First-principles data

LDA predicts that VSnS4 (C2/m) (+0.8% uniaxial strain parallel to [001]) has an average volume per atom of 18.6 Å^3/atom.
PBEsol predicts that AuAgSn8 (C222) has an average volume per atom of 24.8 Å^3/atom.
SevenNet-l3i5 (machine-learned potential) predicts that HgZnSe2 (P3m1) has an average volume per atom of 27.1 Å^3/atom.
r2SCAN+rVV10 predicts that t-Te (-4.5% uniaxial strain parallel to [1-100]) has an average volume per atom of 33.7 Å^3/atom. In experiments on unstrained Te (P3121), the volume is 34.00 Å³/atom (diffraction).
PBE+D3(BJ) predicts that W3SnS8 (Imm2) has an average volume per atom of 18.7 Å^3/atom.
GFN1-xTB (tight binding) gives Sn3Ge5 (P3m1) (+2.25% uniaxial strain along [11-20]) an average volume per atom of 27.5 Å^3/atom.
r2SCAN gives W2MoSe9 (P-3m1) an average volume per atom of 29.7 Å^3/atom.
rVV10 gives SnGeO2 (Pmn2_1) an average volume per atom of 18.7 Å^3/atom.
PET-OMat-S+D3(BJ) (machine-learned potential) gives In8SeS7 (P3m1) (pressurized to 0.5 GPa) an average volume per atom of 26.3 Å^3/atom.
r2SCAN predicts that SnPbHf2O6 (Amm2) has an average volume per atom of 14.2 Å^3/atom.
PET-OMat-S+D3(BJ) (machine-learned potential) predicts that Mg2SnSiN4 (I-4) (+1.5% uniaxial strain parallel to [100]) has an average volume per atom of 12.3 Å^3/atom.
PBEsol gives HfNbSi2O8 (I-4) an average volume per atom of 9.5 Å^3/atom.
PBE predicts that simple cubic Bi has an average volume per atom of 35.1 Å^3/atom. Measurements on Bi (R-3m) find a volume of 34.99 Å³/atom (4 K, diffraction).
PET-OMat-S (machine-learned potential) predicts that wolframite NiWO4 (+1.5% uniaxial strain parallel to [001]) has an average volume per atom of 11.3 Å^3/atom. When unstrained NiWO4 (P2/c) is measured, the volume is 10.65 Å³/atom (diffraction).
SevenNet-0 (machine-learned potential) predicts that RhCo (P-3m1) (-0.5% uniaxial strain parallel to [11-20]) has an average volume per atom of 12.7 Å^3/atom.
r2SCAN gives ReMoO6 (P4/mmm) an average volume per atom of 13.4 Å^3/atom.
PBE gives Y5Al2N7 (R-3m) an average volume per atom of 13.0 Å^3/atom.
PET-OMat-S (machine-learned potential) gives CaIrO3 (Cmcm) (pressurized to 8 GPa) an average volume per atom of 11.1 Å^3/atom. As measured, CaIrO3 (Cmcm) at ambient pressure has a volume of 11.30 Å³/atom (100 K, diffraction).
MACE-MPA-0 (machine-learned potential) gives ScInN2 (R-3m) an average volume per atom of 12.2 Å^3/atom.
PBE+D3(BJ) gives BiTe (F-43m) an average volume per atom of 45.4 Å^3/atom. In the lab, BiTe (P-3m1) shows a volume of 33.94 Å³/atom (diffraction).
PBEsol predicts that rock-salt PbTe (Fm-3m) has an average volume per atom of 33.4 Å^3/atom. Measurements on PbTe (Fm-3m) find a volume of 33.73 Å³/atom (diffraction).
PBE gives Li5FBr4 (I4/mmm) an average volume per atom of 20.5 Å^3/atom.
MACE-MPA-0+D3(BJ) (machine-learned potential) predicts that HfSi2O6 (C222) (+2% uniaxial strain parallel to [010]) has an average volume per atom of 17.0 Å^3/atom.
PBE predicts that K2In2IClBr2 (P4mm) has an average volume per atom of 35.7 Å^3/atom.
revPBE predicts that Sc2PCl3 (P4/mmm) has an average volume per atom of 23.5 Å^3/atom.
GFN1-xTB (tight binding) predicts that Ge3Si (P-3m1) has an average volume per atom of 23.7 Å^3/atom.
EAM (force field) gives C15b ZrNi5 (ε_biax = +2.4% in the (111) plane) an average volume per atom of 12.5 Å^3/atom.
PBEsol predicts that TiHf2C2N (P3m1) has an average volume per atom of 11.2 Å^3/atom.
SevenNet-0 (machine-learned potential) predicts that Fe3TeO6 (R3) (+0.75% uniaxial strain parallel to [0001]) has an average volume per atom of 11.6 Å^3/atom.
r2SCAN gives Li2GeS3 (Cc) an average volume per atom of 20.3 Å^3/atom.
PBE gives In2Ga3AlN6 (Cm) (ε_biax = +2.4% in the (100) plane) an average volume per atom of 13.3 Å^3/atom.
MACE-MPA-0 (machine-learned potential) gives TiMoN2 (P-3m1) an average volume per atom of 9.9 Å^3/atom.